First-principles data

| Crystal | Space group | Case | Functional | Result | experiment |
|---|---|---|---|---|---|
| indium arsenate | #88 | at the lattice parameters of BiAsO4 | SevenNet-l3i5 (machine-learned potential) | lowest optical phonon frequency at Γ (imaginary shown as negative) -77.24 cm-1 | - |
| In2AlBAs4 | Amm2 | +0.75% biaxial strain in the (001) plane | r2SCAN | lowest optical phonon frequency at Γ (imaginary shown as negative) 48.78 cm-1 | - |
| Ge3SeS5 | R3 | on the lattice of Pt3SeS5 | rVV10 | lowest optical phonon frequency at Γ (imaginary shown as negative) 87.21 cm-1 | - |
| CsScTe2 | P63/mmc | - | LDA | lowest optical phonon frequency at Γ (imaginary shown as negative) 34.16 cm-1 | - |
| In7P5Sb2 | #160 | - | PET-MAD-S 1.6 (machine-learned potential) | lowest optical phonon frequency at Γ (imaginary shown as negative) 24.24 cm-1 | - |
| V2WTi | Fm-3m | at 3 GPa | SevenNet-0 (machine-learned potential) | lowest optical phonon frequency at Γ (imaginary shown as negative) 114.2 cm-1 | - |
| MgLaScCd | F-43m | - | HSE03 | lowest optical phonon frequency at Γ (imaginary shown as negative) 98.89 cm-1 | - |
| SO2 | P1 | at 2 GPa | r2SCAN+D3(BJ) | lowest optical phonon frequency at Γ (imaginary shown as negative) 83.65 cm-1 | - |
| I4Na2Pb | #65 | - | r2SCAN | lowest optical phonon frequency at Γ (imaginary shown as negative) 33.72 cm-1; ε_∞ (isotropic average) 3.984; orientationally averaged refractive index in the long-wavelength limit 1.996 | - |
| Cu4Zn5 | #139 | - | r2SCAN | lowest optical phonon frequency at Γ (imaginary shown as negative) 90.70 cm-1 | - |
| ordered cubic perovskite lead indium niobate | - | - | r2SCAN | lowest optical phonon frequency at Γ (imaginary shown as negative) -175.1 cm-1; ε_∞ (isotropic average) 6.162; orientationally averaged refractive index in the long-wavelength limit 2.482; birefringence (n_e − n_o) 0.000 | - |
| scheelite-type hafnium silicate | - | - | r2SCAN | lowest optical phonon frequency at Γ (imaginary shown as negative) 151.1 cm-1; isotropic average of the lattice thermal conductivity tensor at 300 K 15.52 W/(m K); lattice contribution to the thermal conductivity normal to the c axis at 300 K 17.72 W/(m K); κ_ph ∥ c at 300 K 11.13 W/(m K); orientation-averaged phonon thermal conductivity at 300 K for isotopically pure material 15.62 W/(m K) | HfSiO4 (I41/amd): thermal conductivity = 11 W/(m K) (polycrystal, 295 K), thermal conductivity = 13.3 W/(m K) (polycrystal, 97.6% dense, 303 K, laser flash and hot disk) |
| Ag2CoInPd | #156 | - | HSE06 | lowest optical phonon frequency at Γ (imaginary shown as negative) 88.62 cm-1 | - |
| lithium thiophosphate | #215 | - | r2SCAN | lowest optical phonon frequency at Γ (imaginary shown as negative) 119.2 cm-1 | - |
| Ag2MgSnTe4 | #82 | +2.4% strain applied along the [100] axis | WC | lowest optical phonon frequency at Γ (imaginary shown as negative) 22.40 cm-1 | - |
| GeHf2N | #194 | - | SevenNet-l3i5 (machine-learned potential) | lowest optical phonon frequency at Γ (imaginary shown as negative) 49.42 cm-1 | - |
| Al3CuNbTa | #160 | - | r2SCAN | lowest optical phonon frequency at Γ (imaginary shown as negative) 129.3 cm-1 | - |
| corundum-type V2O3 | R-3c | +1.6% uniaxial strain along [0001] | SevenNet-0 (machine-learned potential) | lowest optical phonon frequency at Γ (imaginary shown as negative) 99.23 cm-1 | - |
| AlPtRhTi | #119 | - | r2SCAN | lowest optical phonon frequency at Γ (imaginary shown as negative) 94.03 cm-1 | - |
| HfMg5 | Cmmm | - | PBEsol | lowest optical phonon frequency at Γ (imaginary shown as negative) 146.0 cm-1 | - |
| CoGeTi | #189 | -1.2% strain applied along the [11-20] axis | r2SCAN | lowest optical phonon frequency at Γ (imaginary shown as negative) 21.87 cm-1 | - |
| ordered CuIn0.5Ga0.5Te2 | #82 | - | r2SCAN | lowest optical phonon frequency at Γ (imaginary shown as negative) 41.98 cm-1 | - |
| Ta8Al | I4/mmm | - | EAM (force field) | lowest optical phonon frequency at Γ (imaginary shown as negative) 65.67 cm-1 | - |
| CdMn2SnO6 | R3 | - | PET-OMat-S (machine-learned potential) | lowest optical phonon frequency at Γ (imaginary shown as negative) 111.3 cm-1 | - |